DFT results

Within r2SCAN, Mo4Ag3O12 [Im-3] is found to have an average volume per atom of 12 Å³ per atom.
As measured, MgTi2O5 (Cmcm) has a volume of 11.37 Å³/atom (diffraction). Within rigid-ion Morse (force field), karrooite (MgTi2O5) [Cmcm] is found to have an average volume per atom of 12 Å³ per atom.
NbMoPtAl5 [Pmm2] was studied in PET-OMAD-S (machine-learned potential), where its average volume per atom equals 15 Å³ per atom.
Within LDA, SnTe3 [P4/nmm] is found to have an average volume per atom of 31 Å³ per atom.
Mo3Pt5 [Pmm2] was studied in r2SCAN, where its average volume per atom equals 15 Å³ per atom.
Within r2SCAN, BaSr2Hg4 [Immm] ((001)-plane biaxial strain: -3%) is found to have an average volume per atom of 32 Å³ per atom.
Cu2MgSiSSe3 [Cm] was studied in PET-OMat-S (machine-learned potential), where its average volume per atom equals 22 Å³ per atom.
Within HSEsol, VNi3Se4 [P-42m] (-1% biaxial strain in the (001) plane) is found to have an average volume per atom of 18 Å³ per atom.
ZrNH [F-43m] was studied in r2SCAN, where its average volume per atom equals 10 Å³ per atom.
Within rev-vdW-DF2, Hg3GeO4 [P1] (-0.75% biaxial strain in the (100) plane) is found to have an average volume per atom of 18 Å³ per atom.
Co6Pt2FeNi [Amm2] was studied in PBEsol, where its average volume per atom equals 12 Å³ per atom.
FeCoCl3I [P1] was studied in PET-OMat-S (machine-learned potential), where its average volume per atom equals 33 Å³ per atom.
Pb3MgS4 [P4/mmm] (+1% biaxial strain in the (001) plane) was studied in HSE06, where its average volume per atom equals 25 Å³ per atom.
Within PET-OMAD-S (machine-learned potential), Zr6GaSi [P-6m2] is found to have an average volume per atom of 20 Å³ per atom.
Co3Pt2Al3 [R-3m] was studied in r2SCAN, where its average volume per atom equals 13 Å³ per atom.
K2CuAuCl6 [I4/mmm] ((001)-plane biaxial strain: +0.5%) was studied in r2SCAN, where its average volume per atom equals 26 Å³ per atom.
RuAl2 [Pnma] was studied in r2SCAN+SOC, where its average volume per atom equals 14 Å³ per atom.
ZnMnPd6 [P4/mmm] was studied in r2SCAN, where its average volume per atom equals 15 Å³ per atom.
Within r2SCAN, Cs2NiTeO6 [P-3m1] (pressurized to 16 GPa) is found to have an average volume per atom of 14 Å³ per atom.
Within MEAM (force field), Pd3Cu7 [C2/m] (uniaxial [001] strain of -1.2%) is found to have an average volume per atom of 12 Å³ per atom.
Within PET-OMat-S (machine-learned potential), CoNiSi2 [Pmc21] (+0.5% biaxial strain in the (001) plane) is found to have an average volume per atom of 12 Å³ per atom.
Within r2SCAN, YSn2 [Cmcm] ((001)-plane biaxial strain: +1.2%) is found to have an average volume per atom of 27 Å³ per atom.
SrSc2S3O [Cmc2_1] ((001)-plane biaxial strain: +2.25%) was studied in PET-OMat-S+D3(BJ) (machine-learned potential), where its average volume per atom equals 20 Å³ per atom.
FeSi [Pm-3m] was studied in LDA, where its average volume per atom equals 10 Å³ per atom.